Calculated properties

crystal & symmetry & system & theory & remark & calculated band-gap energy [eV] & experimental value \\
\hline
ordered InAs0.8Sb0.2 & I-4m2, no. 119 & uniaxial [001] strain of +0.8% & HISS+SOC & - & 0.38 & - \\
TiNiC & P-62m, no. 189 & - & MS1 & - & 0.00 & - \\
CdI2-type NiO2 & - & +3.6% [1-100]/[0001] shear strain & rVV10 & doubtful: it relaxed to a cell whose proportions differ from the given one's by over 8% & 0.70 & - \\
Hf3TaO & Pm-3m & - & hybrid DFT (HSE06) & - & 0.00 & - \\
K3InI4 & I4/mmm & +2% uniaxial strain along [100] & DFT (LDA) & - & 2.22 & - \\
TlCu3S2 & C2/m, no. 12 & - & WC & - & 0.27 & - \\
ZrPtPdZn & Imm2, no. 44 & cell parameters taken from ZrPtNiZn & TPSS & - & 0.00 & - \\
Cs2NaInH6 & Fm-3m, no. 225 & under 4.5 GPa & DFT-PBEsol & - & 1.33 & - \\
Al2BP2As & P3m1, no. 156 & (0001) plane strained biaxially by -0.5% & hybrid DFT (HSE06) & - & 1.70 & - \\
WRe2S2Se4 & Cm, no. 8 & - & HSE06+D3(BJ) & - & 0.54 & - \\
CsMgAgSe2 & Cmme & - & DD-RSH-CAM & - & 3.94 & - \\
Au2Pd2SnSb & R3m, no. 160 & - & DFT (LDA) & - & 0.00 & - \\
stannite Cu2ZnGeSe4 & I-42m & -3.6% uniaxial strain along [100], other dimensions held & LAK & - & 0.47 & unstrained Cu2ZnGeSe4 (phase not stated): band gap = 1.63 eV (direct) \\
AlN & F-43m & at 3 GPa & GLLB-SC & - & 6.00 & AlN (zincblende, F-43m) at ambient pressure: band gap = 5.4 eV (298 K) \\
TeSe2 & R-3m, no. 166 & (0001)-plane biaxial strain: +3%, cell clamped out of plane & TM & - & 0.00 & - \\
TiNiPd2 & P4/mmm, no. 123 & under 9 GPa & DFT-PBEsol & - & 0.00 & - \\
Ta2CdC & P63/mmc, no. 194 & - & hybrid DFT (HSE06) & - & 0.00 & - \\
NaLi2Ac3Sb3H3 & R3 & - & DFT-PBEsol & - & 0.91 & - \\
KNa3C4N4 & Fmm2 & - & DFT-PBEsol & - & 4.96 & - \\
HfSn2S6 & R-3 & at 2 GPa & rVV10 & - & 0.19 & - \\
FeSi2 & P42/mnm, no. 136 & - & rVV10 & - & 0.31 & FeSi2 (β, Cmce): band gap = 0.87 eV (pseudo-direct, approximate) \\
Ca2Pd2Li & Immm, no. 71 & - & DFT (r2SCAN) & - & 0.00 & - \\
Zn2TaN3 & Cmc21, no. 36 & - & DFT (r2SCAN) & - & 2.66 & Zn2TaN3 (alloy, P63mc): band gap = 2.4 eV (film, UV-Vis absorption) \\
Pb2SiS4 & P21/m & - & DFT (r2SCAN) & - & 2.17 & - \\